{"compound": "Co5Al", "space_group": "P4/mmm, no. 123", "method": "r2SCAN meta-GGA", "V/N [A^3/atom]": 11}
{"compound": "CsMnCl3", "space_group": "Pm-3m", "system": "+3% biaxial strain in the (001) plane", "method": "PET-OMat-S (machine-learned potential)", "V/N [A^3/atom]": 28, "observed": "unstrained CsMnCl3 (R3m): volume = 28.11 Å³/atom (diffraction)"}
{"compound": "CsKGe2H6", "space_group": "Pm, no. 6", "method": "DFT-LDA", "V/N [A^3/atom]": 17}
{"compound": "Rb2LiRhF6", "space_group": "Fm-3m", "method": "HSE06 hybrid DFT", "V/N [A^3/atom]": 14}
{"compound": "K2SnAs2", "space_group": "Ibam, no. 72", "system": "uniaxial [010] strain of +0.8%", "method": "CHGNet 0.3.0+D3(BJ) (machine-learned potential)", "V/N [A^3/atom]": 31}
{"compound": "Sc3Ru2Zn4", "space_group": "C2/m, no. 12", "method": "SG4", "V/N [A^3/atom]": 16}
{"compound": "SnGe4Si7", "space_group": "Cm, no. 8", "system": "-3% biaxial strain parallel to (010)", "method": "DFT (PBEsol)", "V/N [A^3/atom]": 21}
{"compound": "SrSn2Se3", "space_group": "Immm, no. 71", "method": "revTPSS", "V/N [A^3/atom]": 29}